Simulation summary

[LDA] ZnC2 (P-3m1): cell volume per atom = 10.5 Å³ per atom
[r²SCAN+rVV10] trigonal BaCdAsI (P-3m1): cell volume per atom = 34.9 Å³ per atom
[r²SCAN+rVV10] cubic Cs2Sn2O3 (Pm-3m): cell volume per atom = 25.6 Å³ per atom [measured: Cs2Sn2O3 (Pnma): volume 26.63 Å³/atom (diffraction)]
[PBEsol] cubic CoAlSb (F-43m): cell volume per atom = 16.4 Å³ per atom
[r²SCAN] monoclinic TaNCl (P21/m): cell volume per atom = 18.2 Å³ per atom
[r²SCAN] tetragonal Li9Y (P4/mmm): cell volume per atom = 22.0 Å³ per atom
[r²SCAN] MgPt2Ga (P4/mmm): cell volume per atom = 15.1 Å³ per atom
[r²SCAN+rVV10] orthorhombic Li2SiTe3 (Cmc21): cell volume per atom = 29.4 Å³ per atom
[r²SCAN+rVV10] trigonal AuSbTe (P3m1): cell volume per atom = 25.2 Å³ per atom
[r²SCAN+rVV10] RaInPbH (Pmn21): cell volume per atom = 28.7 Å³ per atom
[r²SCAN+rVV10] tetragonal Hg2TeS (I-42d): cell volume per atom = 29.9 Å³ per atom
[r²SCAN+D4] tetragonal LaCuOI2 (P4/nmm): cell volume per atom = 26.8 Å³ per atom
[r²SCAN+D4] monoclinic Bi2OS2 (C2/m): cell volume per atom = 24.1 Å³ per atom
[r²SCAN] monoclinic Cs10Zr5AsF27 (Cm): cell volume per atom = 21.1 Å³ per atom
[r²SCAN] AgTaO3 (R-3c): cell volume per atom = 12.1 Å³ per atom [measured: AgTaO3 (R3c): volume 12.10 Å³/atom (diffraction)]
[r²SCAN] orthorhombic Ta2O3Cl4 (Pnma): cell volume per atom = 23.8 Å³ per atom
[r²SCAN+rVV10] monoclinic KSbCl6 (C2/c): cell volume per atom = 26.6 Å³ per atom
[r²SCAN+rVV10] trigonal Mg3Si2Te6 (P-31c): cell volume per atom = 28.7 Å³ per atom
[r²SCAN] tetragonal NbBe12 (I4/mmm): cell volume per atom = 8.7 Å³ per atom
[r²SCAN+rVV10] orthorhombic BaSrTiSnO6 (Pmm2): cell volume per atom = 13.0 Å³ per atom
[r²SCAN+rVV10] monoclinic VO(PO4) (C2/m): cell volume per atom = 12.2 Å³ per atom [measured: VO(PO4) (Pnma): volume 11.87 Å³/atom (diffraction)]
[r²SCAN+rVV10] orthorhombic Na2RuONBr5 (Pnma): cell volume per atom = 26.0 Å³ per atom
[r²SCAN] orthorhombic NbMoBeB2 (Cmcm): cell volume per atom = 10.2 Å³ per atom
[PBEsol] NaPaO3 (R-3): cell volume per atom = 15.7 Å³ per atom